Calculated properties

BiTeCl (bismuth telluride chloride) (P6$_3$mc), nanosheet, 3L by HSE06@PBE → computed E$_{gap}$ 0.9 eV [lab value: bulk BiTeCl (polar hexagonal layered, P63mc): band gap 0.7 eV (optical spectroscopy)]
ordered PbS$_{0.6}$Te$_{0.4}$ (R$\bar{3}$m), (11$\bar{2}$0) face, 8.6-Å-thick slab by LDA → ionisation energy 4.9 eV
CdO (cadmium(II) oxide) (Fm$\bar{3}$m) by WC → electronic DOS in a window of about ±0.2 eV centered on the Fermi energy 0.050 states/eV per atom
ordered GaTe$_{0.5}$Se$_{0.5}$ (P3m1), nanosheet, 2L by PBE+D3(BJ) → energy of cleavage 0.3 J m-2
Al$_3$As$_2$GaInP$_3$ (Pm) by PBEsol → hole effective mass (harmonic mean over directions) 0.283 m_e, energy of mixing ΔE$_{mix}$ (reference states: In$_4$GaP$_3$As$_2$ and Al$_4$GaP$_3$As$_2$, both in space group R3m) 6.600 meV per atom
MnNiTe2 (R-3m), (11-20) surface, 5.7 Å film by PET-OMat-S (machine-learned potential) → surface energy σ 0.5 J m-2
Bi2Te3 (R-3m), sheet, 3 layers by optB86b-vdW → electron affinity (EA) 4.6 eV [lab value: Bi2Te3 (R-3m): electron affinity 5.2 eV]
GeO$_2$ (germania) (P6$_4$22) by PBEsol (remark: doubtful: it includes the strain energy of another functional's geometry) → ΔH$_f$ -1.5 eV atom⁻¹ [lab value: GeO2 (phase not stated): formation enthalpy -538 kJ/mol (298 K)]
Al$_2$InScO$_6$ (R3), substitutional lead on the aluminum site (Pb$_\text{Al}$) (site 1 of 2), on 1 of 8 sublattice sites by PBEsol → computed maximum gap around the Fermi energy 1.906 eV, computed E$_{LUMO}$ − E$_{HOMO}$ 0.033 eV
NiFe$_4$ (C2/m), (100) face, 5.7-Å-thick slab by PBEsol → magnetic moment 2.3 μB/atom
MoSSe, nanosheet by r2SCAN → electron affinity (EA) 4.2 eV
AuCsO (Cmcm), (100) face, 5.8-Å-thick slab by PBEsol → electron affinity (EA) 1.3 eV